DFT results

crystal	space group	system	observed	method	remark	top optical phonon [cm-1]
cuprite (Cu<sub>2</sub>O)	-	-	highest zone-centre phonon = 79 meV, or 637 cm⁻¹ (Γ4- (Γ15-) mode)	RPBE	without LO-TO splitting	582
Li1 Sc1 Sn1	F-43m	-	-	PET-MAD-S 1.6 (machine-learned potential)	without LO-TO splitting	440
B2 N1 P1	-	two-dimensional (2D) nanosheet, -3% in-plane biaxial strain	-	DFT-PBEsol	without LO-TO splitting	1385
KAgO	F-43m	-	-	DFT-PBE	without LO-TO splitting	226
Cd2 Ge1 O6 Si1	R3	-	-	DFT-PBEsol	without LO-TO splitting	716
Al1 Bi3 O6	Imm2	-	-	MACE-MPA-0 (machine-learned potential)	without LO-TO splitting	615
KLaV2O6	P4/mmm	-	-	MACE-MPA-0 (machine-learned potential)	without LO-TO splitting	440
cubic CsO4Cl	F-43m	+2.4% biaxial strain in the (001) plane, other dimensions held	-	PET-MAD-S 1.6 (machine-learned potential)	without LO-TO splitting	1077
BaSe	Fm-3m	on the lattice of BaTe	-	DFT-PBE	without LO-TO splitting	55
Pb2HfTiO6	Pmm2	-	-	SevenNet-l3i5 (machine-learned potential)	without LO-TO splitting	688
B1 In1 P2	R3m	keeping the GaBP<sub>2</sub> lattice	-	MACE-MPA-0 (machine-learned potential)	without LO-TO splitting	716
Nb1 Ta1	Pm-3m	-	-	SCAN	without LO-TO splitting	188
Ag1 Al1 Ni1 Ru1	F-43m	-	-	DFT-PBE	without LO-TO splitting	257
Cu2 Te1	Fm-3m	pressure: 6 GPa	-	PET-OMat-S (machine-learned potential)	without LO-TO splitting	143
InScO3	P63/mmc	-	-	MACE-MPA-0 (machine-learned potential)	without LO-TO splitting	567
Mo1 S2 Se2 W1	P-6m2	(0001) in-plane biaxial strain of +0.5%	-	r2SCAN+D3(BJ)	without LO-TO splitting	460
Li1 O2 Sc1	P4<sub>1</sub>2<sub>1</sub>2	-	-	MACE-MPA-0 (machine-learned potential)	without LO-TO splitting	619
O2 Pb1 Sn1	-	two-dimensional (2D) nanosheet, +4% in-plane biaxial strain	-	PET-MAD-S 1.6 (machine-learned potential)	without LO-TO splitting	461
Al1 In1 P1 Sb1	R3m	+2% [11-20] uniaxial strain	-	DFT-PBE	without LO-TO splitting	398
Au2 Sc1	I4/mmm	-	-	PET-OMat-S (machine-learned potential)	without LO-TO splitting	207
B2 TiCo	Pm-3m	-	-	MACE-MPA-0 (machine-learned potential)	without LO-TO splitting	158
Hf1 O4 Si1	Cmmm	-	Hf1 O4 Si1 (I41/amd): highest zone-centre phonon = 1018 cm⁻¹ (Raman spectroscopy)	DFT-PBE	without LO-TO splitting	831
Al1 Ga1 P2	P3m1	-	-	PBE+D3	without LO-TO splitting	435
Mo1 S4 W1	P-6m2	(0001) in-plane biaxial strain of -1%	-	GFN1-xTB (tight binding)	doubtful: it relaxed to a cell whose proportions differ from the given one's by over 8%; without LO-TO splitting	451
1T-PtS<sub>2</sub>	-	-	PtS2 (P-3m1): highest zone-centre phonon = 343 cm⁻¹ (film, Raman)	r2SCAN+rVV10	without LO-TO splitting	344
9R Li	R-3m	+1% uniaxial strain along [0001]	-	MEAM (force field)	without LO-TO splitting	224
Al2 In3 N6 Sc1	Cm	-	-	PET-OMAD-S (machine-learned potential)	without LO-TO splitting	684
Al2NP	P3m1	-	-	DFT-PBEsol	without LO-TO splitting	644
Cd2 Li4 Pb1 Sn1	R-3m	-	-	SevenNet-l3i5 (machine-learned potential)	without LO-TO splitting	260
F6 P1 Rb1	R-3	-	-	DFT-r2SCAN	without LO-TO splitting	805
Hf1 O4 Sn1	Cmmm	-	-	PET-OMat-S+D3(BJ) (machine-learned potential)	without LO-TO splitting	754
CuAu-I ordered InGaAs<sub>2</sub>	P-4m2	(001) biaxial strain, ε<sub>∥</sub> = +1.6%, ε<sub>⊥</sub> = 0	-	DFT (LDA)	without LO-TO splitting	235